First-principles data

Within HSE06, cubic intermetallic NbPtGa in F$\bar{4}$3m, no. 216 is found to have a theoretical E$_{gap}$ of 1.09 eV.

Within SG4, rhombohedral Cd$_7$S$_2$Se$_2$Te$_3$ in R3m, no. 160 (remark: doubtful: the gap is so narrow that the bands may be crossed or inverted) is found to have a theoretical E$_{gap}$ of 0.02 eV.

tetragonal hafnium titanium molybdenum nitride HfTi$_4$MoN$_6$ in P4/mmm, no. 123 was studied in GGA-PBEsol, where its theoretical E$_{gap}$ equals 0.00 eV.

Within M06-2X, wurtzite ZnS in P6$_3$mc, no. 186 ((10$\bar{1}$0)-plane biaxial strain: -1%) is found to have a theoretical E$_{gap}$ of 6.22 eV. Measurements on unstrained ZnS (2H, P63mc) find a band gap of 3.91 eV (2 K, gap at Gamma).

HfSnSe4 in Cm was studied in PBEsol0, where its theoretical E$_{gap}$ equals 1.73 eV.

Within MN15, tetragonal ordered Ga$_{0.5}$Al$_{0.5}$P$_{0.5}$Sb$_{0.5}$ in P$\bar{4}$m2, no. 115 (under 6 GPa) is found to have a theoretical E$_{gap}$ of 2.16 eV.

Within GGA-PBEsol, tetragonal intermetallic LaTi$_2$Ni in P4/mmm, no. 123 (in the LaSc$_2$Ni lattice) is found to have a theoretical E$_{gap}$ of 0.00 eV.

Within HISS+SOC, monoclinic Hf$_2$SnTe$_3$H$_6$ in Cm, no. 8 is found to have a theoretical E$_{gap}$ of 0.00 eV.

trigonal calcium magnesium nitride CaMg$_2$N$_2$ in P$\bar{3}$m1, no. 164 (-2.25% strain applied along the [0001] axis) was studied in HSE06, where its theoretical E$_{gap}$ equals 3.36 eV. Experiment gives unstrained CaMg2N2 (P-3m1) a band gap of 3.25 eV (powder, optical reflectance).

Within GGA-PBEsol, rhombohedral BaCa$_2$SeO$_6$ in R$\bar{3}$, no. 148 ((0001)-plane biaxial strain: +1%) is found to have a theoretical E$_{gap}$ of 2.41 eV.

Within GGA-PBEsol, rhombohedral ordered Sn$_{0.4}$Si$_{0.6}$ in R$\bar{3}$m, no. 166 is found to have a theoretical E$_{gap}$ of 0.00 eV.

Within HSE06, tetragonal SrCuO$_2$ (+0.75% strain applied along the [100] axis) is found to have a theoretical E$_{gap}$ of 0.00 eV. In experiments on unstrained SrCuO2 (phase not stated), the optical gap is 1.8 eV (charge-transfer gap).

Within r²SCAN, tetragonal lead cadmium telluride Pb$_3$CdTe$_4$ in P4/mmm, no. 123 is found to have a theoretical E$_{gap}$ of 0.00 eV.

tetragonal gold chloride AuCl in I4$_1$/amd, no. 141 ((001)-plane biaxial strain: +3%) was studied in optB88-vdW, where its theoretical E$_{gap}$ equals 1.79 eV.

cubic calcium tin oxide Ca$_6$SnO$_8$ in Fm$\bar{3}$m, no. 225 (under 4.5 GPa) was studied in HSE06, where its theoretical E$_{gap}$ equals 5.08 eV.

tetragonal indium gallium phosphide In$_2$GaP$_3$ in I$\bar{4}$m2, no. 119 (under 2 GPa) was studied in PBEsol0, where its theoretical E$_{gap}$ equals 2.32 eV.

Within r2SCAN+SOC, monoclinic intermetallic LaYBi$_2$ in C2/m, no. 12 is found to have a theoretical E$_{gap}$ of 0.00 eV.

monoclinic As$_2$OSe$_2$ in C2/m, no. 12 was studied in HSE06+D3(BJ), where its theoretical E$_{gap}$ equals 1.20 eV.

Within LMBJ, rhombohedral magnesium cadmium tungsten oxide MgCd$_2$WO$_6$ in R3, no. 146 is found to have a theoretical E$_{gap}$ of 4.05 eV.

KNaTe in P-62m was studied in HSE06, where its theoretical E$_{gap}$ equals 2.51 eV.

orthorhombic MgPb$_3$S$_2$Se$_2$ in Pmm2, no. 25 was studied in HSE06, where its theoretical E$_{gap}$ equals 0.61 eV.

monoclinic ordered Zn$_{0.5}$Hg$_{0.5}$S$_{0.5}$Se$_{0.5}$ in Cc, no. 9 was studied in HSE06, where its theoretical E$_{gap}$ equals 1.23 eV.

Within HSEsol, tetragonal ordered Hg$_{0.2}$Cd$_{0.8}$Se in I$\bar{4}$, no. 82 is found to have a theoretical E$_{gap}$ of 1.00 eV.

Within PBEsol+D3, beta-HgS in F$\bar{4}$3m, no. 216 (uniaxially strained by +1% along [001], zero transverse strain) is found to have a theoretical E$_{gap}$ of 0.00 eV. Experimentally, HgS (F-43m) has an optical gap of 0.54 eV (film, absorption edge from transmission and reflection).

Within HISS, rhombohedral ordered NaSn$_{0.5}$Ge$_{0.5}$I$_3$ in R3, no. 146 (remark: doubtful: this method may have relaxed the cell to another structure than the given one) is found to have a theoretical E$_{gap}$ of 2.79 eV.

monoclinic K$_2$SrCdNiS$_4$ in Cm, no. 8 was studied in GGA-PBEsol, where its theoretical E$_{gap}$ equals 0.00 eV.

monoclinic ordered Cs$_{0.5}$Rb$_{0.5}$AlS$_2$ in C2, no. 5 was studied in HSE06, where its theoretical E$_{gap}$ equals 4.40 eV.

orthorhombic scandium gallium telluride ScGaTe$_3$ in Cmc2$_1$, no. 36 was studied in HSE06+D3(BJ), where its theoretical E$_{gap}$ equals 0.81 eV.

B1 CaTe ((110)-plane biaxial strain: +4.5%) was studied in PBE0, where its theoretical E$_{gap}$ equals 2.92 eV. Experimentally, unstrained CaTe (Fm-3m) has an optical gap of 4.1 eV.

tetragonal intermetallic ZnPd$_3$ in I4/mmm, no. 139 was studied in r2SCAN+SOC, where its theoretical E$_{gap}$ equals 0.00 eV.

monoclinic intermetallic VCrNi$_{10}$ in C2/m, no. 12 was studied in LDA+SOC, where its theoretical E$_{gap}$ equals 0.00 eV.

Within LDA, rhombohedral NaH$_3$N$_3$C$_3$O$_3$Cl in R3m, no. 160 (biaxially strained by -2.25% in the (0001) plane, cell otherwise fixed) is found to have a theoretical E$_{gap}$ of 4.73 eV.